Calculated properties

r2SCAN predicts that trigonal RuTc₃O in P3̄m1 (spin polarisation off) has a density of 10.28 g/cm³, a cohesive energy of 6.08 eV/atom and a states at Fermi level of 0.551 per eV per atom.
HSE06 predicts that tetragonal InRbTe₂ in I4/mcm has a theoretical least direct gap of 2.18 eV and a theoretical band gap with spin-orbit coupling of 1.63 eV.
a Pourbaix diagram (r2SCAN, with tabulated energies of ions and oxides) predicts that TaW2Mo2 in I4/mmm (pH: 0) has a driving force to decompose in water at pH 0 and 0.3 V of 2.62 eV per atom, a share of its atoms other than O and H that dissolve or leave as gas at pH 0 and 0.3 V of 40 % and a volume of the solids with oxygen that it turns into at pH 0 and 0.3 V, over its own of 1.9.
r2SCANh gives rhombohedral ZnDyAsO in R3̄m a formation energy of -2.07 eV per atom.
HSE06 predicts that orthorhombic TaY₃O₇ in C222₁ has a theoretical least direct gap of 5.43 eV.
the study of a defect (r2SCAN+rVV10, against HSE06's band edges) gives Hᵢ in triclinic MoSeCl in P1̄ a defect's formation energy in mid-gap, under the growth that favours it of 2.01 eV.
HSE06 predicts that monoclinic LaSb₃S₆ in P2₁/c has a theoretical least direct gap of 2.28 eV and a theoretical band gap with spin-orbit coupling of 2.22 eV.
r2SCAN predicts that ζ-Nb₂O₅ has a density of 5.22 g/cm³, an energy above competing phases of -75 meV/atom and a cohesive energy of 6.73 eV/atom. In experiments on Nb2O5 (C2/c), the density is 5.29 g/cm³ (B, X-ray). In experiments on Nb2O5 (phase not stated), the cohesive energy is 6.85 eV per atom (atomization enthalpy at 298 K, from measured heats, thermochemical cycle).